{"formula": "Al₂VCr₂N₅", "sg": "R3m", "xc": "MACE-MPA-0 (machine-learned potential)", "volume per atom [A^3/atom]": 8.6}
{"formula": "Ta₂FeIr₂NiZn₂", "sg": "P4̄m2", "xc": "r2SCAN meta-GGA", "remark": "doubtful: it relaxed to a cell whose proportions differ from the given one's by over 8%", "volume per atom [A^3/atom]": 14.0}
{"formula": "ErTiSi", "sg": "P4/nmm", "xc": "MACE-MPA-0 (machine-learned potential)", "volume per atom [A^3/atom]": 19.8}
{"formula": "Y₃Ru₂Al", "sg": "P4/mmm", "xc": "PET-OMat-S (machine-learned potential)", "volume per atom [A^3/atom]": 21.1}
{"formula": "Mg5ZnSe3Te3", "sg": "P3m1", "case": "-1.5% biaxial strain in the (11-20) plane", "xc": "r2SCAN meta-GGA", "volume per atom [A^3/atom]": 28.6}
{"formula": "Na₃InCl₆", "sg": "R3", "case": "external pressure of 3 GPa", "xc": "r2SCAN meta-GGA", "volume per atom [A^3/atom]": 22.7}
{"formula": "C3H12GaN", "sg": "R3m", "xc": "r2SCAN+D3(BJ)", "volume per atom [A^3/atom]": 9.2, "measured": "volume 9.78 Å³/atom (150 K, diffraction)"}
{"formula": "CoPt2PdSi4", "sg": "Pm", "xc": "SevenNet-l3i5 (machine-learned potential)", "volume per atom [A^3/atom]": 14.4}
{"formula": "Fr₂TeCl₆", "sg": "Fm3̄m", "xc": "r2SCAN meta-GGA", "volume per atom [A^3/atom]": 33.9}
{"formula": "TaAu5", "sg": "Cmmm", "xc": "MACE-MPA-0 (machine-learned potential)", "remark": "doubtful: it relaxed to a cell whose proportions differ from the given one's by over 8%", "volume per atom [A^3/atom]": 18.0}
{"formula": "CaBi₂TiO₆", "sg": "R3", "case": "external pressure of 8 GPa", "xc": "DFT (PBEsol)", "volume per atom [A^3/atom]": 12.8}
{"formula": "Pb₃HgSSe₃", "sg": "Pm", "xc": "r2SCAN meta-GGA", "volume per atom [A^3/atom]": 33.5}
{"formula": "FeMnPtPd₂Ni₃", "sg": "Pm", "case": "external pressure of 6 GPa", "xc": "DFT (PBEsol)", "volume per atom [A^3/atom]": 12.4}
{"formula": "CdScSbS", "sg": "R3m", "xc": "MACE-MPA-0 (machine-learned potential)", "volume per atom [A^3/atom]": 30.9}
{"formula": "ilmenite-type ZnTiO3", "sg": "R-3", "xc": "DFT (PBEsol)", "volume per atom [A^3/atom]": 10.3}
{"formula": "Mn₄Pt₂CuAu", "sg": "C222", "xc": "DFT (PBEsol)", "volume per atom [A^3/atom]": 13.7}
{"formula": "CaS2C2O6Cl6", "sg": "R-3", "xc": "rev-vdW-DF2", "volume per atom [A^3/atom]": 18.4}
{"formula": "chalcopyrite CuBS₂", "case": "biaxially strained by -1.6% in the (100) plane", "xc": "HSE06 hybrid DFT", "volume per atom [A^3/atom]": 13.9}
{"formula": "TaNbC₂", "sg": "P2/m", "case": "ordered, space group P2/m", "xc": "PET-MAD-S 1.6 (machine-learned potential)", "volume per atom [A^3/atom]": 11.2}
{"formula": "Hg₅Se₄Te", "sg": "P3m1", "case": "under uniaxial strain of -0.5% in the [0001] direction", "xc": "r2SCAN meta-GGA", "volume per atom [A^3/atom]": 30.8}
{"formula": "FeCo₅Li₂", "sg": "I4/mmm", "case": "under uniaxial strain of -0.8% in the [100] direction", "xc": "PET-OMat-S (machine-learned potential)", "volume per atom [A^3/atom]": 11.0}
{"formula": "Cu₃Bi", "sg": "I4/mmm", "xc": "DFT (PBEsol)", "volume per atom [A^3/atom]": 15.4}
{"formula": "SrGaSiH", "sg": "P3m1", "case": "biaxially strained by +1.2% in the (101̄0) plane", "xc": "HSE06 hybrid DFT", "volume per atom [A^3/atom]": 19.1, "measured": "unstrained SrGaSiH (P3m1): volume 19.00 Å³/atom (diffraction)"}
{"formula": "Ca₄Mn₃Zn", "sg": "Pmm2", "case": "external pressure of 1.5 GPa", "xc": "r2SCAN meta-GGA", "volume per atom [A^3/atom]": 26.3}
{"formula": "MgLaYAl", "sg": "P4̄3m", "xc": "r2SCAN meta-GGA", "volume per atom [A^3/atom]": 27.4}
{"formula": "xenon (Xe)", "sg": "Im3̄m", "xc": "HSE06+D3", "remark": "doubtful: the cell may not be fully relaxed", "volume per atom [A^3/atom]": 72.8}
{"formula": "BaAuBi", "sg": "P6₃/mmc", "xc": "PET-OMAD-S (machine-learned potential)", "volume per atom [A^3/atom]": 31.8, "measured": "volume 31.84 Å³/atom (diffraction)"}
{"formula": "Zr4RuCo", "sg": "I422", "xc": "DFT (PBEsol)", "volume per atom [A^3/atom]": 18.7}
{"formula": "SrAu₂P₂", "sg": "I4/mmm", "xc": "r2SCAN meta-GGA", "volume per atom [A^3/atom]": 20.1}
{"formula": "Ti3C2O", "sg": "C2/m", "xc": "DFT (PBEsol)", "volume per atom [A^3/atom]": 9.8}
{"formula": "GeSnO₃", "sg": "R3m", "xc": "r2SCAN meta-GGA", "remark": "doubtful: two programs disagree under PBEsol", "volume per atom [A^3/atom]": 13.7}
{"formula": "V₄AgAuS₈", "sg": "Cm", "case": "external pressure of 1.5 GPa", "xc": "DFT (PBEsol)", "volume per atom [A^3/atom]": 18.1}